First-principles data

We ran PBE+U on BaZn2V2O8 in P-3m1 and found that its formation enthalpy is -2.4 eV/atom.
We ran PET-OMat-S (machine-learned potential) on zinc-blende ZnS in F-43m, No. 216 and found that its K_0 is 69 GPa. As measured, it has a bulk modulus of 75.2 GPa (sphalerite, adiabatic).
When La2MnFeO6 in Fm-3m is calculated with PET-OMat-S (machine-learned potential), the average volume per atom is 12 Å³ per atom.
When CoNiSi4 in P4/mmm (+3% biaxial strain in the (001) plane) is calculated with CHGNet 0.3.0 (machine-learned potential), the strain energy E_s is 4.899 meV per atom and the mean in-plane normal stress in the tension-positive convention is 2.095 GPa.
We ran LDA (VWN) on L11 PtCu in R-3m (+2% uniaxial strain along [0001], other dimensions held) and found that its mean density of states in a window of roughly ±0.2 eV centred on E_F is 0.440 states/eV per atom and its average Fermi velocity is 7.383 10⁵ m/s.
When SiGe5N8 in Pm (+0.75% shear strain between [010] and [001]) is calculated with HSE06@PBE, the calculated band gap is 4.0 eV.
We ran GGA-PBEsol on Ge3C in P-4m2 (+2.4% biaxial strain in the (110) plane, other dimensions held) and found that its mean density of states in a window of roughly ±0.2 eV centred on E_F is 0.101 states/eV per atom and its mean in-plane normal stress in the tension-positive convention is 5.158 GPa.
We ran GGA-PBEsol on monoclinic LiFeS2O8 in C2/m, No. 12 (+1.5% biaxial strain in the (100) plane) and found that its longest S–X distance (X = first-shell neighbor) is 1.506 Å and its (100) out-of-plane strain is -0.425 %.
When monoclinic indium gallium aluminum oxide InGa2AlO6 in Cm, No. 8 is calculated with GGA-PBEsol (remark: doubtful), the hole eff. mass (directional harmonic avg.) is 5.115 mₑ.
We ran MACE-MPA-0 (machine-learned potential) on NbZrV2Si4 in Pmm2 (at 8 GPa) and found that its average volume per atom is 14 Å³ per atom.
When orthorhombic Si2GeO6 in C222, No. 21 (+2% biaxial strain in the (001) plane, other dimensions held) is calculated with GGA-PBE (remark: doubtful), the hole eff. mass (directional harmonic avg.) is 2.923 mₑ.
When a sheet of TaWO4 is calculated with RPBE, the calculated band gap is 0.0 eV.
We ran PBE+D3(BJ) on wurtzite indium phosphide (+1% biaxial strain in the (0001) plane) and found that its average volume per atom is 26 Å³ per atom. When unstrained InP (F-43m) is measured, the volume is 25.27 Å³/atom (diffraction).
We ran GGA-PBEsol on wurtzite indium arsenide in P6_3mc, No. 186 and found that its mass density is 5.576 g/cm^3, its average distance from each atom to its closest neighbor is 2.635 Å, its lattice parameter a is 4.298 Å, its cell parameter along the c axis is 7.063 Å and its shortest In nearest-neighbor distance is 2.635 Å. Measurements on it find a = 4.274 Å (wurtzite). Measurements on InAs (phase not stated) find a density of 5.67 g/cm³ (single crystal, 4 K).
When Si in Pm-3m is calculated with GGA-PBEsol, the mass density is 2.933 g/cm^3, the average distance from each atom to its closest neighbor is 2.515 Å, the lattice parameter a is 2.515 Å and the average of the 6 shortest interatomic distances from the Si site is 2.515 Å. Measurements on Si (phase not stated) find a density of 2.33 g/cm³ (p+ diffused layer).
We ran CHGNet 0.3.0 (machine-learned potential) on tetragonal barium ruthenium niobium oxide Ba2RuNbO6 in P4/mmm, No. 123 (+1% uniaxial strain along [110]) and found that its strain energy E_s is 0.587 meV per atom and its uniaxial stress (tension positive) is 1.292 GPa.
We ran GGA-PBE on CsCl-type thallium chloride and found that its calculated direct gap E_g,dir is 2.186 eV. In the lab, it shows a smallest direct gap of 3.42 eV.
We ran GGA-PBE on an atomically thin sheet of tin bismuth indium telluride SnBiInTe4 (-0.75% biaxial strain in its plane) (remark: doubtful: the gap is so narrow that the bands may be inverted) and found that its hole eff. mass (directional harmonic avg.) is 0.260 mₑ.
When wurtzite GaP in P63mc (-0.5% biaxial strain in the (0001) plane) is calculated with RPBE, the hole eff. mass (directional harmonic avg.) is 0.249 mₑ. In the lab, unstrained GaP (F-43m) shows a hole mass of 0.6 m_e (single value).
When SbAsTa2O8 in P1 is calculated with GGA-PBEsol, the calculated band gap is 2.3 eV.
We ran GGA-PBE on tetragonal barium titanium ruthenium oxide Ba2TiRuO6 in P4/mmm, No. 123 and found that its mean density of states in a window of roughly ±0.2 eV centred on E_F is 0.376 states/eV per atom.
When LaScO3 in R-3c is calculated with GGA-PBEsol, the hole eff. mass (directional harmonic avg.) is 0.819 mₑ.
We ran GGA-PBE on CuO in P42/mmc (-1% uniaxial strain along [110]) and found that its average volume per atom is 11 Å³ per atom. In the lab, unstrained CuO (C2/c) shows a volume of 9.85 Å³/atom (diffraction).
When tetragonal gadolinium osmium arsenide GdOs2As2 in P4/nmm, No. 129 is calculated with PBE+U, the lattice parameter a is 4.315 Å and the cell parameter along the c axis is 9.807 Å.
When cubic hafnium nickel silicide HfNiSi in F-43m, No. 216 is calculated with GGA-PBEsol, the formation enthalpy is -0.9 eV/atom.
We ran PBE+D3(BJ) on trigonal TaMoS2Se2 in P3m1, No. 156 (-2.25% biaxial strain in the (0001) plane) and found that its (0001) out-of-plane strain is 0.770 %.
We ran AM05 on germanium and found that its mean density of states in a window of roughly ±0.2 eV centred on E_F is 0.015 states/eV per atom, its isotropic shear modulus μ (Hill approximation) is 49.88 GPa, its isotropic Young's modulus in the Voigt–Reuss–Hill (VRH) scheme is 121.3 GPa, its elastic constant C44 is 62.40 GPa, its transverse sound velocity v_t of the polycrystalline aggregate is 3.117 km s⁻¹ and its Debye temperature Θ_D from the average sound velocity is 358.4 K. Experimentally, it has a shear modulus of 55 GPa (polycrystal, 298 K), a Young's modulus of 132 GPa, a C44 of 67.3 GPa (diamond structure, elastic wave velocity), a transverse speed of sound of 3.2 km/s (cubic) and a Debye temperature of 378 K (diamond).
When orthorhombic manganese aluminum fluoride MnAlF5 in Cmcm, No. 63 (no spin) is calculated with optB86b-vdW+U (remark: doubtful: it includes the strain energy of another functional's geometry), the ΔE vs. FM start is 4510 meV per Mn atom.
When rhombohedral LiHTaNbO6 in R3, No. 146 is calculated with SevenNet-0 (machine-learned potential), the average volume per atom is 10 Å³ per atom.
When rhombohedral indium aluminum sulfide InAlS3 in R32, No. 155 is calculated with SevenNet-l3i5 (machine-learned potential), the isotropic shear modulus μ (Hill approximation) is 28.45 GPa, the isotropic Young's modulus in the Voigt–Reuss–Hill (VRH) scheme is 76.67 GPa, the elastic constant C11 is 133.1 GPa, the elastic constant C12 is 73.05 GPa, the elastic constant C13 is 53.24 GPa and the elastic constant C33 is 130.1 GPa.
We ran MACE-MPA-0 (machine-learned potential) on CuBiO2 in P3m1 (at 16 GPa) and found that its average volume per atom is 14 Å³ per atom.
When CsCdF2I in Pmmm (-0.5% biaxial strain in the (001) plane) is calculated with PBE+D3(BJ), the calculated direct gap E_g,dir is 2.364 eV.